PET-OMat-S+D3(BJ) (machine-learned potential) run on Mg3WN4 (space group C2/m) finished: volume = 12.0 Å³/atom
PET-OMat-S (machine-learned potential) run on CsCrVCl₆ (space group P312) finished: volume = 30.6 Å³/atom
r²SCAN run on Sr2Ca2FePtO8 (space group Amm2) finished: volume = 13.0 Å³/atom
r²SCAN run on Ti₂TaWAl₈ (space group Pm) finished: volume = 15.5 Å³/atom
MACE-MPA-0 (machine-learned potential) run on TaNb₅Co₄Cu₂ (space group I4/mmm) finished: volume = 14.5 Å³/atom
HSE06+D3(BJ) run on rhombohedral BiI₃ (space group R3̄) finished: volume = 40.2 Å³/atom; vs measured: volume = 42.23 Å³/atom (diffraction)
rev-vdW-DF2 run on WMo₂SnS₈ (space group Pm) finished: volume = 19.3 Å³/atom
PBEsol run on Ti5AlPb2 (space group I4/mcm) finished: volume = 18.1 Å³/atom
PBEsol run on HfGa₂ (space group Cmmm) finished: volume = 17.1 Å³/atom; vs measured: HfGa2 (I41/amd): volume = 17.36 Å³/atom (diffraction)
r²SCAN run on La₂NiRuO₆ (space group P2₁/c) finished: volume = 12.3 Å³/atom; vs measured: volume = 12.28 Å³/atom (diffraction)
PBEsol run on RuCo₄AlSi₄ (space group Amm2) finished: volume = 11.0 Å³/atom
SevenNet-l3i5 (machine-learned potential) run on Ba2CaMoO6 (space group C2/m) finished: volume = 15.4 Å³/atom; vs measured: Ba2CaMoO6 (Fm-3m): volume = 14.71 Å³/atom (diffraction)
rev-vdW-DF2 run on La₄PbGeI₄ (space group C2/m) finished: volume = 38.7 Å³/atom
MACE-MPA-0 (machine-learned potential) run on Ti₄Zr₂CoRh₅ (space group I4/mmm) finished: volume = 15.7 Å³/atom
EAM (force field) run on Pd₈Au₃ (space group C2/m) finished: volume = 15.3 Å³/atom
rev-vdW-DF2 run on Sn₈Te₅S₃ (space group Cm) finished: volume = 29.9 Å³/atom